Computed values

With AM05, we obtain for orthorhombic ordered WTa<sub>0.5</sub>Nb<sub>0.5</sub>C<sub>2</sub> (Pmmm, orthorhombic) a DOS near E<sub>F</sub> (about ±0.2 eV) of 0.414 states/eV per atom.
Calculations on monoclinic Pd<sub>5</sub>Sn (C2, monoclinic) with LDA (remark: doubtful: it includes the strain energy of another functional's geometry) yield a ΔE<sub>f</sub> of -0.34 eV per atom.
Calculations on orthorhombic MgAl<sub>3</sub> (Fmmm, orthorhombic) with PET-OMat-S (machine-learned potential) yield a maximum zone-centre phonon frequency ω<sub>max</sub> of the modelled cell of 309.1 1/cm.
With rVV10, we obtain for hexagonal Ti<sub>2</sub>Ge (P-62m, hexagonal) (remark: doubtful: it includes the strain energy of another functional's geometry) a ΔE<sub>f</sub> of -0.54 eV per atom.
Calculations on tetragonal Mn<sub>2</sub>GaBi<sub>3</sub> (P-4m2, tetragonal) with r²SCAN (remark: without LO-TO splitting) yield a highest optical phonon frequency at Γ of 143 1/cm.
With HSE, we obtain for wurtzite ZnO (P63mc) (+1.5% shear strain between [1-100] and [11-20]) an avg. NN distance r<sub>NN</sub> of 1.977 Å, a shortest Zn–neighbor distance in the first coordination shell of 1.977 Å and a longest Zn–neighbour distance in the first coordination sphere of 1.987 Å.
With GGA-PBEsol, we obtain for tetragonal YAgNiGe<sub>2</sub> (I-4m2, tetragonal) a single-crystal elastic constant C33 of 187.2 GPa, a single-crystal elastic constant C44 of 54.71 GPa, a directionally averaged bare plasma frequency of 4.944 eV, an intraband plasma frequency ω<sub>p</sub> (E ∥ ab) of 4.325 eV, an unscreened plasma frequency along c of 5.994 eV and a ρ × λ (directional average) of 13.09 10⁻¹⁶ Ω m².
Calculations on Ti10AlGa (C2/m) with TM yield a ΔE<sub>f</sub> of -0.19 eV per atom.
Calculations on monoclinic Tl<sub>3</sub>InP<sub>2</sub>As<sub>2</sub> (C2, monoclinic) with r²SCAN yield a mean distance between the arsenic site and the 4 closest atoms of 2.688 Å.
Calculations on monoclinic Fr<sub>4</sub>AgAu<sub>3</sub>S<sub>4</sub> (C2/m, monoclinic) with r²SCAN yield a mean electronic dielectric constant ε<sub>∞</sub> of 4.098 and a n<sub>avg</sub> (long-wavelength limit, mean over directions) of 2.025.
With r²SCAN, we obtain for rhombohedral Ga<sub>2</sub>GeS (R-3m, rhombohedral) (same cell size and shape as Sc<sub>2</sub>GeS) (remark: without LO-TO splitting) a highest optical phonon frequency at Γ of 167 1/cm.
Calculations on D022 TaPd<sub>3</sub> (I4/mmm, tetragonal) (under biaxial strain of -1.5% in the (001) plane) with revTPSS yield a cell volume per atom of 14.8 Å³ per atom. As measured, unstrained TaPd3 (I4/mmm) has a volume of 15.01 Å³/atom (diffraction).
With GGA-PBEsol, we obtain for orthorhombic BeCdSn<sub>2</sub>Sb<sub>2</sub>As<sub>2</sub> (Fmm2, orthorhombic) a cell volume per atom of 27.6 Å³ per atom.
With LDA, we obtain for ScHfAu2 (Fm-3m) a DOS near E<sub>F</sub> (about ±0.2 eV) of 0.988 states/eV per atom and an average Fermi velocity of 3.990 10⁵ m/s.
With GGA-PBEsol, we obtain for monoclinic Ba<sub>4</sub>RhAsBr<sub>2</sub> (P2/m, monoclinic) (remark: doubtful) a mean electronic dielectric constant ε<sub>∞</sub> of 7.375 and a n<sub>avg</sub> (long-wavelength limit, mean over directions) of 2.716.
Calculations on tetragonal ordered Zr<sub>2</sub>Ge<sub>0.5</sub>Si<sub>0.5</sub> (I422, tetragonal) with HISS (remark: without LO-TO splitting) yield a highest optical phonon frequency at Γ of 332 1/cm.
With SevenNet-0 (machine-learned potential), we obtain for NbMoGe4 (C2/m) a ΔE<sub>f</sub> of -0.24 eV per atom.
With LDA, we obtain for rhombohedral AlPd<sub>3</sub> (R-3m, rhombohedral) a DOS near E<sub>F</sub> (about ±0.4 eV) of 0.750 states/eV per atom.
Calculations on hexagonal molybdenum monoarsenide (P-6m2, hexagonal) (uniaxial strain ∥ [0001]: -3%) with rMS-RPBEl yield a DOS near E<sub>F</sub> (about ±0.2 eV) of 0.480 states/eV per atom, an average Fermi velocity of 5.178 10⁵ m/s, a directionally averaged bare plasma frequency of 4.926 eV, an intraband plasma frequency ω<sub>p</sub> (E ∥ ab) of 4.736 eV, an unscreened plasma frequency along c of 5.286 eV and a ρ × λ (directional average) of 12.19 10⁻¹⁶ Ω m².
With HSE, we obtain for rhombohedral Pb<sub>4</sub>Mg<sub>3</sub>Se<sub>2</sub>Te<sub>5</sub> (R3m, rhombohedral) a ΔE<sub>f</sub> of -0.64 eV per atom.
With sX-LDA, we obtain for orthorhombic GaAlPBi (Pmm2, orthorhombic) (remark: doubtful: the gap is so narrow that the bands may be crossed or inverted) a calculated E<sub>gap</sub> of 0.02 eV.
With HLE16, we obtain for rhombohedral zinc fluorozirconate (R-3, rhombohedral) (under uniaxial strain of +1.6% in the [0001] direction, other dimensions fixed) a mean electronic dielectric constant ε<sub>∞</sub> of 1.917, a n<sub>avg</sub> (long-wavelength limit, mean over directions) of 1.385 and a linear birefringence (e-ray index minus o-ray index) of 0.004.
Calculations on RuNi (P4/nmm) with GGA-PBEsol yield a DOS near E<sub>F</sub> (about ±0.2 eV) of 1.289 states/eV per atom, an average Fermi velocity of 3.503 10⁵ m/s, a directionally averaged bare plasma frequency of 6.951 eV, an intraband plasma frequency ω<sub>p</sub> (E ∥ ab) of 7.388 eV, an unscreened plasma frequency along c of 5.983 eV and a ρ × λ (directional average) of 4.556 10⁻¹⁶ Ω m².
With PET-OMat-S (machine-learned potential), we obtain for rutile MoO2 (P42/mnm) (remark: without LO-TO splitting) a highest optical phonon frequency at Γ of 656 1/cm. As measured, MoO2 (monoclinic, P21/c) has a highest zone-centre phonon of 740 cm⁻¹ (film, Raman spectroscopy).
Calculations on rhombohedral GaAlS<sub>3</sub> (R32, rhombohedral) with r²SCAN+D3(BJ) yield a cell volume per atom of 17.5 Å³ per atom.
With MACE-MPA-0 (machine-learned potential), we obtain for Pd5In (P-62m) (remark: without LO-TO splitting) a highest optical phonon frequency at Γ of 187 1/cm.
Calculations on monoclinic Ti<sub>2</sub>ZrC (C2/m, monoclinic) with rev-vdW-DF2 (remark: doubtful) yield an average Fermi velocity of 2.349 10⁵ m/s.
Calculations on FeSi-type ruthenium monosilicide (uniaxial strain ∥ [001]: +3%) with r²SCAN yield an energy difference ΔE with respect to the unstrained lattice of 6.679 meV atom⁻¹ and a longitudinal stress in uniaxial tension (+) or compression (−) of 5.301 GPa.
With HSE, we obtain for orthorhombic HfYB<sub>4</sub> (Pmmm, orthorhombic) a calculated E<sub>gap</sub> of 0.00 eV.
With optB88-vdW, we obtain for cubic YAg<sub>4</sub>In (F-43m, cubic) a ΔE<sub>f</sub> of -0.24 eV per atom.
Calculations on rhombohedral ordered TiPtGe<sub>0.5</sub>Si<sub>0.5</sub> (R3m, rhombohedral) with GGA-PBEsol yield a single-crystal elastic constant C13 of 113.6 GPa, a single-crystal elastic constant C33 of 295.2 GPa, a single-crystal elastic constant C44 of 61.31 GPa, an isotropic Poisson ratio (VRH) of 0.325, a v<sub>L</sub> (polycrystal) of 5.271 km s⁻¹ and an aggregate shear-wave velocity V<sub>S</sub> of 2.687 km s⁻¹.
With PBEsol+U, we obtain for monoclinic ordered CaHf<sub>0.5</sub>Zr<sub>0.5</sub>P<sub>2</sub> (P2/m, monoclinic) a DOS near E<sub>F</sub> (about ±0.2 eV) of 0.148 states/eV per atom.